* LaPdTe (P4/nmm, #129): DFT (PBE) ΔH_f -1.01 eV atom⁻¹
* CO₃V (R3̄c, #167): DFT (PBE) largest local moment 2.23 μ_B, μ_0M_s 0.71 T, energy advantage of parallel spin alignment over the best alternative arrangement 2 meV per magnetic atom
* Co₂NiTa (Ama2, #40): DFT (r2SCAN) (remark: the magnetic order is undecided) net magnetic moment μ 0.00 Bohr magnetons per atom
* TcAl2 (P-1): DFT (r2SCAN) ΔH_f -0.52 eV atom⁻¹
* CoMnRh₂ (Fm3̄m, #225): DFT (r2SCAN) (remark: the magnetic order is undecided) largest local moment 3.78 μ_B, μ_0M_s 0.14 T, magnitude of the spin polarization at the Fermi level 71 %, energy advantage of parallel spin alignment over the best alternative arrangement -64.7 meV per magnetic atom
* TlBaBiSnTe5 (Cmc21): r²SCAN+rVV10 volume per atom 36.2 A^3/atom
* AlGdO₃ (R3̄c, #167): a learned potential, harmonic, on a structure that the potential relaxed and DFT didn't lowest zone-center optical phonon frequency (MLIP, imaginary shown as negative) 39 cm⁻¹, ML-potential frequency of the top Gamma-point phonon excluding the LO shift 794 cm⁻¹, lowest cell-doubling zone-boundary phonon frequency (MLIP, imaginary modes shown as negative) 59 cm⁻¹, frequency of the most unstable phonon mode with a machine-learned interatomic potential (negative, or 0 if all modes are stable) 0 cm⁻¹, upper limit of the phonon spectrum predicted by an ML potential 795 cm⁻¹, mean phonon frequency ⟨ω⟩ (MLIP) 395 cm⁻¹
* FeGa₂ (I4/mmm, #139): DFT (r2SCAN) net magnetic moment μ 0.00 Bohr magnetons per atom
* AuNa (Fm3̄m, #225): DFT (PBE) theoretical density 6.61 g/cm3, energy relative to competing phases 189 meV/atom, E_coh per atom 2.20 eV atom⁻¹
* CuHMnNi₂ (P4/mmm, #123): DFT (r2SCAN) volume per atom 9.7 A^3/atom
* F₃Sc (P6₃/mmc, #194): r²SCAN+rVV10 calculated smallest valence-to-conduction band separation at the same k-point 5.87 eV
* CsMgBi (P4/nmm): r²SCAN+rVV10 ΔH_f -0.64 eV atom⁻¹
* BiI3 (P63/mcm): r²SCAN+rVV10 volume per atom 44.2 A^3/atom; vs observed: BiI3 (R-3): volume 42.23 Å³/atom (diffraction)
* maricite-type CoNaO₄P: r²SCAN+U volume per atom 10.8 A^3/atom; vs observed: CoNaO4P (P21/c): volume 13.75 Å³/atom (150 K, diffraction)
* Li₂Ni₃O₈Ru (P1̄, #2): r²SCAN+U largest local moment 1.46 μ_B, μ_0M_s 0.00 T, energy advantage of parallel spin alignment over the best alternative arrangement -12 meV per magnetic atom
* Nb₅Se₂ (I4/mmm, #139): r²SCAN+rVV10 theoretical density 7.83 g/cm3, energy relative to competing phases 14 meV/atom, E_coh per atom 6.14 eV atom⁻¹, electronic density of states at the Fermi level N(E_F) 0.62 per eV per atom
* LiBeSb (F-43m): DFT (r2SCAN) theoretical density 4.16 g/cm3, energy relative to competing phases 100 meV/atom
* LiNbRuIn (F-43m): DFT (r2SCAN) volume per atom 15.8 A^3/atom
* FOY (Imma, #74): DFT (r2SCAN) volume per atom 17.6 A^3/atom; vs observed: FOY (R-3m): volume 13.10 Å³/atom (diffraction)
* ordered W₀.₆Mo₀.₄Cl₃ (R3̄, #148): r²SCAN+U+rVV10 net magnetic moment μ 0.00 Bohr magnetons per atom
* Cs₃Pr₂Te₅ (Pmm2, #25): DFT (PBE) volume per atom 45.3 A^3/atom
* Ca₃Cu₂Ni₂Si₄ (Immm, #71): DFT (r2SCAN) volume per atom 17.6 A^3/atom
* AuCs (P6₃/mmc, #194): DFT (PBE) volume per atom 52.9 A^3/atom; vs observed: AuCs (Pm-3m): volume 38.71 Å³/atom (diffraction)
* TiWO4 (C2/m): r²SCAN, from the elastic constants polycrystalline longitudinal sound velocity 7.11 km s⁻¹, polycrystalline transverse sound velocity 3.79 km s⁻¹, Debye characteristic temperature from elastic data 563 K